SnHfS2Se2 [C2/m], Br-for-S substitution (Br_S) (next to 3 Sn), on 1 of 8 sublattice sites by LAK -> calculated widest gap near the Fermi level 1.015 eV, calculated gap between filled and empty levels 0.000 eV
Bi2Hf4SbP [P-3m1] by AM05 -> energy of formation -0.55 eV per atom
Na2LiRhH6 [Fm-3m], neutral Li vacancy, 40-atom cell by HSE06 -> calculated widest gap near the Fermi level 3.605 eV, calculated gap between filled and empty levels 0.000 eV
ZnGa2SSe3 [P1], neutral Se vacancy (site 2 of 3), 35-atom cell by r2SCAN -> mean outward shift of the defect site's first shell of neighbours -0.131 Å, largest shift of a host atom 0.600 Å
Ir3Zn7 [C2/m], (100) surface, 6.7 Å film by r2SCAN -> calculated band gap 0.00 eV
rocksalt indium arsenide [Fm-3m], Bi-for-In substitution (Bi_In), on 1 of 16 sublattice sites by HSE06 -> density of states within about 0.4 eV of the Fermi level 0.430 states/eV per atom
α-calcium fluoride, Nb-for-Ca substitution (Nb_Ca), 12.5% Nb-doped by DSH (remark: doubtful: the cell's symmetry or starting geometry may have kept it from a lower structure) -> calculated gap between filled and empty levels 3.466 eV
CuPS [Pnma], (010) surface, 5.3 Å thick layer by r2SCAN -> electron affinity 3.64 eV
Sn3Ge2Si [I-4m2], (100) surface, 4.3 Å film, hydrogen-capped by PBEsol -> surface energy relative to the bulk and H2 molecules 0.368 J/m²
Co6TiSi6 [P6/mmm] by r2SCAN -> density of states within about 0.4 eV of the Fermi level 0.510 states/eV per atom, spin polarisation near the Fermi level -2.94 %, largest spin moment on one atom 0.585 μB
Ta5Ru [Cmmm], (010) surface, 13.7 Å film by LDA -> density of states within about 0.2 eV of the Fermi level 0.889 states/eV per atom
monoclinic hafnium selenide (HfSe3) [No. 11], Re on the Se site (site 1 of 3), substitution level 1/24 by r²SCAN+D3(BJ) -> substitution energy 2.60 eV
CuRb2Cl2Br2 [P21/c] by PBEsol (remark: doubtful: the run may have ended in a false, metastable or unconverged electronic or spin state) -> lattice constant a 8.873 Å, lattice constant b 6.971 Å, lattice constant c 6.971 Å
Cr2SbTe6 [P-31m], (11-20) surface, 7.0 Å thick layer by HSE06 (remark: not the ground state) -> net moment 0.55 μB per atom
BiAg3Se4 [Pmn21], Cl-for-Se substitution (Cl_Se) (site 1 of 3), on 1 of 16 sublattice sites by LDA -> density of states within about 0.4 eV of the Fermi level 0.539 states/eV per atom
B11 TiAu [P4/nmm], (100) surface, 5.0 Å film by MS-B86bl -> work function 3.71 eV
Sn3ZnZr5 [P63/mcm], Ga-for-Zn substitution (Ga_Zn), on 1 of 4 sublattice sites by HSE06 -> substitution energy -0.96 eV
GaIn4P4Sb [Imm2], (100) surface, 4.2 Å thick layer by PBEsol -> surface energy 0.51 J/m²
La4Sn3 [I-43d], neutral La vacancy, 28-atom cell, Sn-rich by HSE06 (remark: doubtful: it includes the strain energy of another functional's geometry) -> defect formation energy 2.02 eV
Sc2S2Te [Immm], (010) surface, 12.6 Å thick layer by HSE06 -> surface energy 0.37 J/m²
SrCs2F4 [I4/mmm], Tl-for-Cs substitution (Tl_Cs), on 1 of 10 sublattice sites by MN12-SX -> calculated widest gap near the Fermi level 5.971 eV, calculated gap between filled and empty levels 5.971 eV
SiSbTe3 [R-3] by vdW-DF2 -> calculated band gap 0.59 eV [measured: band gap 0.6 eV (powder, optical absorption edge)]
Sr2Zn6Ga3, (10-10) film, about 13 Å thick (on the ordered crystal's own axes), with In for the outermost Ga by r2SCAN -> work function 3.52 eV
Ga2Au2Sb [P63/mmc], (0001) surface, 12.8 Å thick layer by r²SCAN+SOC -> work function 4.33 eV
Mo2Ti3WC6 [C2/m] by SevenNet-0 (machine-learned potential) -> shear modulus (Hill average) 83.81 GPa, Young's modulus (Hill average) 229.0 GPa, Poisson's ratio (Hill average) 0.366, longitudinal speed of sound in a polycrystal 7.080 km/s, transverse speed of sound in a polycrystal 3.251 km/s, elastic Debye temperature 500.9 K
InFeMn2N [P4/mmm], neutral Mn vacancy (V_Mn), 30-atom simulation cell by PBEsol+DMFT -> largest lasting moment of a d shell in the paramagnet 3.153 μB, largest instantaneous moment of a d shell 3.406 μB
Co3RuNb2 [P63/mmc], Ir-for-Ru substitution (Ir_Ru), on 1 of 6 sublattice sites by r2SCAN -> lattice constant a 4.763 Å, lattice constant c 8.269 Å, mean distance from the doped site to its 6 nearest neighbours 2.512 Å, change in volume per atom 0.256 %
1T-hafnium ditelluride [P-3m1], Pb-for-Hf substitution (Pb_Hf), on 1 of 9 sublattice sites by r²SCAN+D3(BJ) -> density of states within about 0.4 eV of the Fermi level 0.304 states/eV per atom
AuSr2 [Pnnm], (001) surface, 4.5 Å thick layer by r2SCAN -> mean distance to the nearest neighbour 3.015 Å, distance between the film's outermost nuclei 2.101 Å, shortest distance between two atoms 3.015 Å
Sc4As3Se [Pm-3m], Br substituting for Se, 1 in 4 by WC -> density of states within about 0.4 eV of the Fermi level 0.291 states/eV per atom
ZrMgGe2O7 [C2], neutral H interstitial (H_i), 33 atoms per supercell, pure elements as reference by r²SCAN+rVV10 -> defect formation energy 2.39 eV
rubidium rhodizonate [C2/m], neutral Rb vacancy (V_Rb), 28-atom simulation cell by HSE06 -> calculated widest gap near the Fermi level 0.839 eV, calculated gap between filled and empty levels 0.563 eV, net spin moment of the cell 1 μB, largest spin moment on one atom 0.119 μB